Calculated properties

[N12-SX] Sc3GaN4 (space group Cmmm), -1% biaxial strain in the (010) plane: computed direct gap Eg,dir = 1.567 eV
[r2SCAN+D3(BJ)-ATM] CaIn2S4 (calcium indium sulfide) (space group Cccm): cell volume per atom = 24 Å³ per atom [lab value: CaIn2S4 (Fd-3m): volume 22.33 Å³/atom (diffraction)]